{"compound": "Mo2Ti", "space_group": "Fd-3m", "method": "EAM (force field)", "Voigt–Reuss–Hill shear modulus [GPa]": 69.69, "Young's modulus E in the Hill approximation [GPa]": 182.8, "second-order elastic constant C11 [GPa]": 251.5, "second-order elastic constant C12 [GPa]": 116.3, "second-order elastic constant C44 [GPa]": 71.13, "νH": 0.311}
{"compound": "anatase TiO2", "space_group": "I41/amd", "system": "+3.38% shear strain between [001] and [100]", "method": "optB88-vdW", "CBM effective mass [m₀]": 0.60, "experiment": "unstrained TiO2 (anatase, I41/amd): electron mass 1 m_e (smallest effective mass, slightly oxygen-deficient)"}
{"compound": "Sb4Se3", "space_group": "R-3m", "system": "-3% biaxial strain in the (0001) plane", "method": "rev-vdW-DF2", "energy difference ΔE with respect to the unstrained lattice [meV atom⁻¹]": 12.68, "mean in-plane normal stress in the tension-positive convention [GPa]": -2.394}
{"compound": "MnCo3", "space_group": "R-3m", "method": "GAM", "volume [Å^3/atom]": 12.0}
{"compound": "AlCu2InO4", "space_group": "R-3m", "method": "DFT (r2SCAN)", "Voigt–Reuss–Hill shear modulus [GPa]": 52.15, "Young's modulus E in the Hill approximation [GPa]": 140.9, "second-order elastic constant C11 [GPa]": 210.8, "second-order elastic constant C12 [GPa]": 92.28, "second-order elastic constant C13 [GPa]": 110.0}
{"compound": "Ga6SSe5", "space_group": "P3m1", "method": "r2SCAN+D3(BJ)", "harmonic mean of the directional hole effective masses [m₀]": 0.338, "Voigt–Reuss–Hill shear modulus [GPa]": 18.57, "Young's modulus E in the Hill approximation [GPa]": 47.28, "second-order elastic constant C11 [GPa]": 126.2, "second-order elastic constant C12 [GPa]": 47.75}
{"compound": "InO6V2", "space_group": "C2/m", "system": "(001) plane strained biaxially by +1.5%", "method": "hybrid DFT (HSE06)", "maximum site-projected spin moment [μB]": 0.583}
{"compound": "Al2Ir", "space_group": "Fm-3m", "system": "[111] axis strained uniaxially by +2%", "method": "DFT (LDA)", "volume [Å^3/atom]": 16.5}
{"compound": "Sn2PtS3Se3", "space_group": "P3m1", "system": "-1% uniaxial strain along [1-100]", "method": "rev-vdW-DF2", "energy difference ΔE with respect to the unstrained lattice [meV atom⁻¹]": 0.782, "σ_uniaxial (tensile > 0) [GPa]": -1.075}
{"compound": "MnNi6Ta", "space_group": "P4/mmm", "method": "DFT (PBEsol)", "frequency of the lowest Γ-point optical mode (negative values denote imaginary frequencies) [cm-1]": 134.5}
{"compound": "L12 Pt3Ti", "system": "[110] axis strained uniaxially by -2%", "method": "hybrid DFT (HSE06)", "remark": "doubtful", "electronic DOS in a window of about ±0.2 eV centered on the Fermi energy [states/eV per atom]": 0.225, "mean Fermi velocity ⟨vF⟩ [10⁵ m/s]": 3.581}
{"compound": "C18H16N2O4", "space_group": "P-1", "system": "-3% biaxial strain in the (100) plane, other dimensions held", "method": "HSE06+D3", "calculated band gap [eV]": 3.47}
{"compound": "Co2CuO4Pt", "space_group": "P2/m", "method": "DFT (r2SCAN)", "reflectance R at λ = 589 nm [%]": 40.31, "refractive index n (λ = 589 nm)": 3.072, "refractive index n (λ = 193 nm)": 1.628}
{"compound": "Cr3MoNb2", "space_group": "R-3m", "method": "DFT (PBEsol)", "calculated band gap [eV]": 0.00}
{"compound": "F6NiTa", "space_group": "C2/m", "method": "r2SCAN+rVV10", "remark": "doubtful: the gap is so narrow that the bands may be inverted", "CBM effective mass [m₀]": 2.74}
{"compound": "Ag4AlGaY6", "space_group": "C2/m", "system": "+2.4% (010) biaxial strain, out-of-plane dimension fixed", "method": "BEEF-vdW", "electronic DOS in a window of about ±0.4 eV centered on the Fermi energy [states/eV per atom]": 0.932}
{"compound": "Ga5In2N6Sb", "space_group": "R3m", "method": "DFT (r2SCAN)", "density ρ [g cm⁻³]": 6.214, "average nearest-neighbor distance ⟨dNN⟩ [Å]": 2.031, "lattice parameter along the a axis [Å]": 3.278, "c-axis lattice parameter [Å]": 67.52, "⟨d⟩ from the N site to its 4 NNs [Å]": 2.016}
{"compound": "Eu2GeSiZn2", "space_group": "P-6m2", "method": "DFT (PBEsol)", "volume [Å^3/atom]": 21.0}
{"compound": "Br2Cd", "system": "2D sheet, -1% in-plane uniaxial strain perpendicular to the shortest lattice vector", "method": "DFT (LDA)", "calculated band gap [eV]": 3.30}
{"compound": "V3Mo2Cr4", "space_group": "P-3m1", "system": "+3% shear strain between [1-100] and [11-20]", "method": "DFT (LDA)", "electronic DOS in a window of about ±0.2 eV centered on the Fermi energy [states/eV per atom]": 0.583}
{"compound": "AgAs2Ba2Li", "space_group": "P-6m2", "method": "DFT (PBEsol)", "second-order elastic constant C33 [GPa]": 63.46, "second-order elastic constant C44 [GPa]": 30.27, "νH": 0.223, "polycrystalline longitudinal sound velocity [km/s]": 3.948, "polycrystalline transverse sound velocity [km/s]": 2.358, "Debye temperature (elastic) [K]": 260.6}
{"compound": "Ag3AuTi4Zn8", "space_group": "I4/mmm", "method": "MACE-MPA-0 (machine-learned potential)", "ΔEf [eV per atom]": -0.09}
{"compound": "CsCl-type AlFe", "system": "[110] axis strained uniaxially by +1%", "method": "DFT (PBEsol)", "electronic DOS in a window of about ±0.2 eV centered on the Fermi energy [states/eV per atom]": 1.103, "mean Fermi velocity ⟨vF⟩ [10⁵ m/s]": 3.138, "spin polarization near the Fermi level [%]": -73.38, "maximum site-projected spin moment [μB]": 0.726, "energy difference ΔE with respect to the unstrained lattice [meV atom⁻¹]": 1.019, "σ_uniaxial (tensile > 0) [GPa]": 2.795, "experiment": "unstrained AlFe (Pm-3m): ordered moment 0 μB (for Fe)"}
{"compound": "TiV3Rh12", "space_group": "Im-3m", "method": "DFT (PBEsol)", "electronic DOS in a window of about ±0.4 eV centered on the Fermi energy [states/eV per atom]": 0.723}
{"compound": "HfO5W", "space_group": "C2/m", "system": "[001] axis strained uniaxially by +0.5%", "method": "DFT (r2SCAN)", "longest O–neighbour distance in the first coordination sphere [Å]": 2.258, "strain averaged over the two transverse directions [%]": -0.207}
{"compound": "C2H2N4O12", "space_group": "P21/c", "method": "rVV10", "calculated band gap [eV]": 3.73}
{"compound": "Pb3Cd2S5", "space_group": "C2/m", "method": "DFT (LDA)", "harmonic mean of the directional hole effective masses [m₀]": 0.241}
{"compound": "AgBi4Cu2", "space_group": "R-3m", "system": "under an applied pressure of 1.5 GPa", "method": "hybrid DFT (HSE06)", "electronic DOS in a window of about ±0.2 eV centered on the Fermi energy [states/eV per atom]": 0.381}
{"compound": "LiMgPdSn-type CoCrFeGe", "system": "(001) plane strained biaxially by -0.8%", "method": "DFT (PBEsol)", "density ρ [g cm⁻³]": 8.900, "average nearest-neighbor distance ⟨dNN⟩ [Å]": 2.439, "d_min(Co–first shell) [Å]": 2.439, "longest Co–neighbour distance in the first coordination sphere [Å]": 2.439, "strain perpendicular to the (001) plane [%]": 1.368}
{"compound": "Ni4SiGe3", "space_group": "Pm", "method": "DFT (r2SCAN)", "electronic DOS in a window of about ±0.2 eV centered on the Fermi energy [states/eV per atom]": 0.265}
{"compound": "FeInNbRu", "space_group": "F-43m", "system": "(001) plane strained biaxially by +3%", "method": "DFT (PBEsol)", "volume [Å^3/atom]": 15.4}
{"compound": "Ba2Na2SeTe2", "space_group": "C2/m", "method": "sX-LDA", "calculated band gap [eV]": 2.19}